DFT results

Ge2BiSbS5 (space group R3m), +1.6% uniaxial strain along [0001], other dimensions held by rev-vdW-DF2 → average distance from each atom to its closest neighbor 2.645 Å, distance from sulfur to the closest atom in its first coordination shell 2.528 Å, maximum first-shell bond length around sulfur 3.006 Å
zincblende hafnium carbide (space group F-43m), +2.4% uniaxial strain parallel to [111] by rev-vdW-DF2 (remark: without LO-TO splitting) → ω_max(Γ) 555 cm^-1
Pt3S2Se4 (space group P3m1), biaxial ε∥ = +1.5%, (0001) plane by PBEsol (remark: doubtful) → mean density of states in a window of roughly ±0.2 eV centred on EF 0.210 states/eV per atom
MoTaP2Cl2 (space group P-6m2), P = 2 GPa by PBE+D3(BJ) → mean density of states in a window of roughly ±0.2 eV centred on EF 0.646 states/eV per atom
GaAs (gallium arsenide) (space group P63/mmc) by GFN1-xTB (tight binding) → polycrystalline shear modulus in the Voigt-Reuss-Hill approximation 16.98 GPa, VRH Young's modulus 46.88 GPa, E − EWZ 250.4 meV per atom, Poisson's ratio (Voigt–Reuss–Hill average) 0.380, polycrystalline longitudinal elastic wave velocity vl 3.808 km s⁻¹, polycrystalline transverse sound velocity 1.673 km s⁻¹ [measured: GaAs (F-43m): shear modulus 46.6 GPa, Young's modulus 118 GPa, Poisson's ratio 0.24, longitudinal speed of sound 5.24 km/s, transverse speed of sound 3.35 km/s (300 K)]
ordered SnS0.5Te0.25Se0.25 (space group Pm), biaxial ε∥ = -2.4%, (001) plane by rVV10 → ΔE vs. the undeformed cell 7.915 meV per atom, average in-plane stress (tensile positive) -1.945 GPa
cubic cesium antimonide, -1.2% uniaxial strain parallel to [110] by PBEsol (remark: without LO-TO splitting) → ω_max(Γ) 75 cm^-1
ordered Ta0.5Nb0.5C (space group P-6) by PBEsol → ρ_calc 10.38 g/cm³, average distance from each atom to its closest neighbor 2.156 Å, lattice parameter a 5.243 Å, c-axis lattice parameter 6.004 Å, C-site bond length averaged over the 5 nearest neighbours 2.176 Å
ordered InP0.5As0.5 (space group P3m1) by PBE (remark: doubtful: the gap is so narrow that the bands may be inverted) → average electron effective mass 0.02 m_0
ScNbO4 (scandium niobate) (space group P-4m2), P = 3 GPa by rSCAN → calculated electronic band gap 2.25 eV [measured: ScNbO4 (monoclinic wolframite-type, P2/c) at ambient pressure: band gap 4.8 eV (powder, UV-vis diffuse reflectance)]
MgTaNbO6 (space group P-421m), +1.5% biaxial strain in the (100) plane by PBEsol (remark: doubtful: the k-points may have missed a band edge, or a crossing of bands) → average electron effective mass 1.32 m_0
FeLiNaO2 (space group Cmc21) by PBE+U → lattice parameter a 2.898 Å, b-axis length 10.16 Å, c-axis lattice parameter 8.543 Å